First-principles data

TbB2 (space group P6/mmm) / optB88-vdW / volume: 12.3 Å³/atom [expt.: volume = 12.20 Å³/atom (diffraction)]
beta-potassium hexafluoroaluminate / BEEF-vdW / lattice constant a: 13.673 Å / lattice constant c: 8.812 Å
Ni (space group Fm-3m) / RPBE / longitudinal speed of sound: 5.87 km/s / transverse speed of sound: 3.21 km/s / Debye temperature: 472 K [expt.: longitudinal speed of sound = 5608 m/s (293 K, unmagnetized, soft), transverse speed of sound = 3 km/s (polycrystal, 295 K), Debye temperature = 375 K (fcc, mean value)]
AlB2-type tantalum diboride (space group P6/mmm) / GGA-PBEsol / volume: 9.0 Å³/atom [expt.: volume = 8.93 Å³/atom (diffraction)]
orthorhombic cesium thiocyanate (space group Pnma) / LDA / lattice constant a: 7.658 Å / lattice constant b: 6.026 Å / lattice constant c: 8.108 Å [expt.: a = 7.978, b = 6.332, c = 8.332 Å (diffraction, on the paper's own axes)]
FeSi2 (space group Cmce) / r2SCAN+D3 / volume: 12.0 Å³/atom [expt.: volume = 12.54 Å³/atom (diffraction)]
2D layered perovskite cesium antimony iodide / r2SCAN+rVV10 / volume: 45.1 Å³/atom [expt.: volume = 45.73 Å³/atom (diffraction)]
monoclinic BaAl4Se7 (space group Pc) / r2SCAN-L / volume: 26.6 Å³/atom [expt.: volume = 25.32 Å³/atom (93 K, diffraction)]
orthorhombic indium(I) iodide (space group Cmcm) / revPBE (remark: it relaxed far from the starting structure) / formation energy: -0.50 eV/atom [expt.: formation enthalpy = -116.3 kJ/mol, or -0.6027 eV/atom (298 K)]
tetragonal Ta5Ge3 (space group I4/mcm) / LDA / volume: 15.9 Å³/atom
baryte (barium sulfate) / SCAN / computed least direct gap: 7.03 eV
hcp cadmium metal (space group P63/mmc) / vdW-DF3-opt2 / isotropic shear modulus: 19.9 GPa / isotropic Young's modulus: 52.5 GPa / isotropic Poisson's ratio: 0.322 / elastic constant C11: 109 GPa / elastic constant C12: 51.0 GPa / elastic constant C13: 30.9 GPa [expt.: shear modulus = 23.6 GPa (single crystal, Hill average of measured single-crystal constants), Young's modulus = 62.27 GPa (298 K), Poisson's ratio = 0.3 (hexagonal, polycrystal), C11 = 114.1 GPa (hcp (Mg type), single crystal), C12 = 39.5 GPa (hexagonal, single crystal, 300 K), C13 = 41 GPa]
D023 hafnium trialuminide / r2SCAN0 / volume: 16.8 Å³/atom
trigonal cesium hexafluorohafnate (space group P-3m1) / HSE06, corrected for spin-orbit coupling / computed band gap: 9.35 eV
3C-SiC (space group F-43m) / HSEsol / lattice constant a: 4.334 Å [expt.: a = 4.36 Å (3C, 298 K)]
monoclinic lithium azide (space group C2/m) / vdW-DF2 / lattice constant a: 5.654 Å / lattice constant b: 3.346 Å / lattice constant c: 4.984 Å / cell angle β: 106.68 degrees [expt.: a = 5.627, b = 3.319, c = 4.979 Å (on the paper's own axes)]